First-principles data

Cu2LaGe2 [I4/mmm, No. 139], (100) face, 4.2-Å-thick slab by PBEsol (remark: doubtful) => density of electronic states g(E) within roughly 0.2 eV on either side of the Fermi level 0.341 states/eV per atom
KSb [P21/c] by PBE => cell volume per atom 40 Å^3/atom; vs expt.: volume = 37.95 Å³/atom (diffraction)
ZrSiC2 [P63mc, No. 186], (10-10) face, 8.5-Å-thick slab by LDA => IP 3.4 eV
ordered Sc0.5Al0.5N, thin film exposing the (11-20) face, thickness ≈ 8 Å, indexed as {110} in the underlying cubic cell, In substituted for the outermost Al by HSE06 => IP 4.2 eV
Sn2TiS3Se3 [R3, No. 146], two-dimensional structure, 1-layer slab by r2SCAN+D3(BJ) => formation energy -0.7 eV/atom
ZrOSe [P4/nmm, No. 129], (100) face, 7.3-Å-thick slab by HSE06@PBE => theoretical lowest direct band-gap energy E_dir 2.200 eV
CuBiSeO [P4/nmm, No. 129], (100) face, 5.8-Å-thick slab by PBE+D4 (remark: doubtful: it includes the strain energy of another functional's geometry) => surface formation energy 0.9 J/m²
Al2NP [P3m1, No. 156], (11-20) face, 5.2-Å-thick slab by BLYP => IP 5.0 eV